Computed values

At the LAK level, Pt3Cu (Pmmm) (at 2.5 GPa) shows a density of states N(E) averaged over approximately EF ± 0.2 eV of 1.254 states/eV per atom.

At the MS2 level, BN (P6_3/mmc) shows an E_form of 0.58 eV atom⁻¹. As measured, BN (hexagonal, P63/mmc) has a formation enthalpy of -254.4 kJ/mol (298 K).

At the rigid-ion Morse (force field) level, BaSr2O3 (P-3m1) (-3% uniaxial strain along [0001], other dimensions held) shows a lowest zone-center optical phonon frequency (negative if imaginary) of 95.88 1/cm.

At the PBE0 level, wurtzite HgSe (P6_3mc) shows a calculated VBM–CBM gap of 0.00 eV. Experimentally, HgSe (F-43m) has a band gap of 0.0 eV (zero-gap material).

According to PBE+U, Gd14Sn3As12 (R3) has an atomic volume of 25.4 Å^3/atom.

At the PBEsol level, beta-Ca3Al2N4 shows a calculated min. direct gap of 2.476 eV.

At the PBEsol level, Sc2GaAlO6 (R3) (-1.5% biaxial strain in the (0001) plane) shows a strain perpendicular to the (0001) plane of 1.246 %.

According to revPBE+D3(BJ), CsPbI2Br perovskite (P4/mmm) has a ΔE (vs. Pmmm phase) of 4.78 meV per atom.

According to PBEsol, ordered Zr0.5Ti0.5N (P4/mmm) has a bulk modulus K of 276 GPa.

According to PBEsol, BaSrTi2O6 (Pm) has a calculated min. direct gap of 2.236 eV. When BaSrTi2O6 (alloy, Pm-3m) is measured, the smallest direct gap is 3.96 eV (film, optical transmittance).

According to PBEsol, LuBiAl2O6 (Fm-3m) (on the lattice of LuYAl2O6) has an average nearest-neighbor distance of 1.980 angstrom and a mean distance between the bismuth site and the 12 closest atoms of 2.586 angstrom.

At the PBEsol level, Co7NiSi8 (R3) shows a density of states N(E) averaged over approximately EF ± 0.4 eV of 0.302 states/eV per atom.

At the LDA level, Hf2ZrCN2 (P-3m1) (+3% uniaxial strain along [0001]) shows a calculated VBM–CBM gap of 0.00 eV.

At the GW (G₀W₀@PBE) level, Ba2ZrTiO6 (Fm-3m) (+1.5% biaxial strain in the (001) plane) shows a calculated VBM–CBM gap of 3.65 eV. Experimentally, unstrained Ba2ZrTiO6 (alloy, Pm-3m) has a band gap of 3.3 eV (diffuse reflectance).

At the PBE+D3(BJ) level, Hf2ZrS6 (C2/m) shows a harmonic mean of the directional hole effective masses of 0.639 m_0.

According to PET-MAD-S 1.6 (machine-learned potential), ordered Hf0.75Zr0.25O2 (P-42m) (+2% uniaxial strain along [001], other dimensions held) has a strain-induced change in total energy of 4.287 meV per atom and a σ_uniaxial (tensile > 0) of 5.814 GPa.

According to PET-OMat-S (machine-learned potential), Ca2VPtO6 (C2/m) has a lowest zone-center optical phonon frequency (negative if imaginary) of -80.34 1/cm.

At the PBEsol level, Cd2ZrTiO6 (R3) shows a calculated VBM–CBM gap of 2.22 eV.

At the SCAN level, double perovskite Ba2MgWO6 (Fm-3m) shows an atomic volume of 13.3 Å^3/atom. Measurements on Ba2MgWO6 (Fm-3m) find a volume of 13.32 Å³/atom (diffraction).

According to optB86b-vdW, Pt5S3Se7 (Cm) has a density of states N(E) averaged over approximately EF ± 0.4 eV of 0.230 states/eV per atom.

According to PBEsol, CdCuGeSiO6 (R3) has an E_form of -1.65 eV atom⁻¹.

At the LDA level, omeiite (OsAs2) (+1.5% biaxial strain in the (010) plane) shows an atomic volume of 17.3 Å^3/atom. Measurements on unstrained OsAs2 (Pnnm) find a volume of 16.82 Å³/atom (diffraction).

At the CHGNet 0.3.0 (machine-learned potential) level, MnP-type NiSi (Pnma) (+1.6% biaxial strain in the (001) plane, other dimensions held) shows a strain-induced change in total energy of 6.498 meV per atom and an average in-plane normal stress (+ tensile, − compressive) of 5.260 GPa.

According to r2SCAN+rVV10, Pt3Cd3Ga2 (Pmm2) (+1.6% uniaxial strain along [001]) has a density of states N(E) averaged over approximately EF ± 0.2 eV of 0.310 states/eV per atom.